orthorhombic LiC [Immm, orthorhombic]
functional: DFT (PBE)
volume: 12 Å³ per atom
observed: volume = 11.99 Å³/atom (diffraction)

trigonal Cs2HfF6 [P-3m1, trigonal]
functional: DFT (r2SCAN)
density: 5.27 g/cm³
energy above competing phases: -43 meV/atom
cohesive energy: 5.16 eV/atom